DFT results

Calculations on NbCu3Al8 (C222, No. 21) (at a pressure of 12 GPa) with WC yield a calculated band gap of 0.00 eV. Calculations on Ba4AsTe2I (I4/mmm, No. 139) with PET-MAD-S 1.6 (machine-learned potential) yield a polycrystalline shear modulus in the Voigt-Reuss-Hill approximation of 16.47 GPa, a Young's modulus E in the Hill approximation of 41.34 GPa, an elastic constant C11 of 70.12 GPa, an elastic constant C12 of 9.03 GPa, an elastic constant C13 of 9.42 GPa and an elastic constant C33 of 57.66 GPa. With vdW-DF2, we obtain for rock-salt scandium bismuthide (Fm-3m, No. 225) a volume per atom of 29.6 Å³ per atom. When unstrained PbO (P4/nmm) is measured, the smallest direct gap is 2.84 eV (300 K, optical absorption). With hybrid DFT (HSE06), we obtain for alpha-lead(II) oxide (+2% [110] uniaxial strain) a calculated direct gap E_g,dir of 3.222 eV.